Calculated properties

Calculations on Rb4KMnS4 [C2/c, no. 15] with DFT (PBE) yield an atomic volume of 35 Å³/atom. Calculations on NaOsO3 [R-3] with DFT (r2SCAN) yield an atomic volume of 13 Å³/atom. Calculations on Ta2WCP [Cmcm, no. 63] with DFT (r2SCAN) yield an atomic volume of 14 Å³/atom. Calculations on CoAsS [P213] with DFT (r2SCAN) yield an atomic volume of 14 Å³/atom. As measured, CoAsS (Pca21) has a volume of 14.49 Å³/atom (diffraction). With DFT (r2SCAN), we obtain for LaZn2Ga2 [I4/mmm, no. 139] an atomic volume of 19 Å³/atom. With DFT (r2SCAN), we obtain for ScRh2Sn2 [Pmmn] an atomic volume of 19 Å³/atom. With DFT (r2SCAN), we obtain for LiLa(SO4)2 [P-3m1, no. 164] an atomic volume of 13 Å³/atom. With DFT (r2SCAN), we obtain for K4CuO4 [I-4, no. 82] an atomic volume of 20 Å³/atom. Calculations on AcAlF6 [R-3m, no. 166] with hybrid DFT (HSE06) yield an atomic volume of 12 Å³/atom. With DFT (r2SCAN), we obtain for NaRhGe [I-42m] an atomic volume of 19 Å³/atom. Calculations on CoNi7 [P4/mmm] with DFT (PBE) yield an atomic volume of 11 Å³/atom. Calculations on Nd2LuO4Br [P4/nbm, no. 125] with DFT (PBE) yield an atomic volume of 19 Å³/atom.